| Compound | Symmetry | Case | Theory | Remark | Result | experiment |
|---|---|---|---|---|---|---|
| epsilon-zirconium(II) hydride | I4/mmm | compare: elements | GGA-PBE | - | volume in PBE 9.20 Å³ per atom; formation energy in PBE -0.575 eV per atom | volume = 9.09 Å³/atom (diffraction), formation enthalpy = -167.4 kJ/mol, or -0.5783 eV/atom |
| LiF (lithium fluoride) | Fm-3m | - | r2SCAN+rVV10 | - | density 2.75 g/cm³; energy above competing phases -767 meV/atom; cohesive energy 4.46 eV/atom | density = 2.64 g/cm³ (cubic, 298 K), cohesive energy = 849 kJ/mol (enthalpy of atomization) |
| Li2ZrV2O5 | P-1 | - | r²SCAN | - | volume 9.6 Å³/atom | - |
| ordered BaI$_{1.5}$Br$_{0.5}$ | C2/m | - | HSE | - | calculated least direct gap 5.06 eV; density 3.68 g/cm³ | - |
| Lu4In2O9 | Pmm2 | - | HSE | - | calculated least direct gap 2.65 eV; density 8.54 g/cm³ | - |
| LiCuO$_2$ | R-3m | - | r2SCAN+rVV10 | - | largest atomic moment 1.01 μB; magnetisation 0.00 T; lead of parallel spins over the best other order -13 meV per magnetic atom | - |
| Cs2IBr | R-3m | - | HSE | - | formation energy -1.81 eV/atom | - |
| NbCoPt$_2$ | I4/mmm | - | r²SCAN | - | density 15.26 g/cm³; energy above competing phases 26 meV/atom; cohesive energy 6.18 eV/atom; states at Fermi level 0.35 per eV per atom | - |
| Ta$_3$Be$_2$ | P4/mbm | - | r²SCAN | - | formation energy -0.20 eV/atom | - |
| Tl$_2$HgSnS$_4$ | I-42m | - | DD-RSH-CAM with spin-orbit coupling | - | calculated excess of the least direct gap over the band gap by DD-RSH-CAM 0.00 eV | - |
| CsTl$_3$Te$_4$ | I422 | - | r2SCAN+rVV10 | - | density 7.22 g/cm³; energy above competing phases 35 meV/atom; cohesive energy 2.70 eV/atom | - |
| CsCrBr$_4$ | C2/c | - | GGA-PBE | - | largest atomic moment 2.78 μB; magnetisation 0.13 T; lead of parallel spins over the best other order 0.0 meV per magnetic atom | - |
| monoclinic manganese tungsten bromide (Mn₂WBr₇) | No. 12 | - | r2SCAN+U+rVV10 | - | density 4.76 g/cm³ | - |
| Ti$_3$Co$_2$Ni$_2$Be$_5$ | C2/m | - | GGA-PBEsol | - | volume 10.7 Å³/atom | - |
| Cs$_3$CrF$_5$ | P4/mmm | - | r2SCAN+U | - | largest atomic moment 2.86 μB; magnetisation 0.00 T; lead of parallel spins over the best other order -8 meV per magnetic atom | - |
| La$_2$CrTcO$_8$ | P-1 | transition: Néel | r2SCAN linear response | - | Curie-Weiss temperature by linear response -144 K; magnon bandwidth by linear response 26 meV; magnon speed by linear response 15.5 km/s | - |
| CuHg$_2$GaTe$_4$ | I-42m | - | r²SCAN | - | net magnetic moment 0.00 μB/atom | - |
| Mn$_3$Re$_2$O$_{12}$ | R-3 | - | r²SCAN | - | density 6.82 g/cm³; energy above competing phases 68 meV/atom; cohesive energy 5.30 eV/atom | - |
| KAuS | P-6m2 | - | HSEsol | - | formation energy -0.67 eV/atom | - |
| Zr$_2$NS | P-3m1 | - | r2SCAN+rVV10 | the magnetic order is undecided | largest atomic moment 0.04 μB; magnetisation 0.04 T; size of the spin polarisation at Fermi level 10 %; lead of parallel spins over the best other order 0.3 meV per magnetic atom | - |
| BiTeI | P3m1 | - | an optimally tuned hybrid (PBE-based) | - | tuned share of exact exchange at short range 21.9 %; spread of the Wannier function that it's tuned on 4.98 Å² | - |
| CsAu$_2$Bi | I4$_1$/amd | - | HSE | - | calculated band gap 0.00 eV | - |
| YCrS$_3$ | Pnma | - | r²SCAN | the magnetic order is undecided | net magnetic moment 0.60 μB/atom | - |
| SrAlSiH | P3m1 | - | r²SCAN | - | volume 19.1 Å³/atom | - |
| Rb3Bi2Br9 | C2 | - | r2SCAN+rVV10 | - | net magnetic moment 0.00 μB/atom | - |
| CoTe (cobalt monotelluride) | P6$_3$/mmc | - | r²SCAN | - | formation energy -0.04 eV/atom | formation enthalpy = -38 kJ/mol (298 K) |
| ClO2F | Cm | - | HSE06+D3 | - | calculated band gap 5.24 eV | - |
| SrCaSb | I4/mmm | - | r2SCAN+rVV10 | - | net magnetic moment 0.00 μB/atom | - |
| CsSnBr3 | C2/m | - | r2SCAN+rVV10 | - | net magnetic moment 0.00 μB/atom | - |
| Cs$_2$MoO$_4$ (dicesium molybdate) | Fddd | - | GGA-PBE | - | volume 26.1 Å³/atom | Cs2MoO4 (Pnma): volume = 23.15 Å³/atom (diffraction) |
| NaV$_2$HSe$_2$ | C2/m | - | HSE | - | largest atomic moment 1.86 μB; magnetisation 0.00 T | - |
| GaSi$_2$Se | P-3m1 | - | HSE | - | calculated band gap 1.54 eV | - |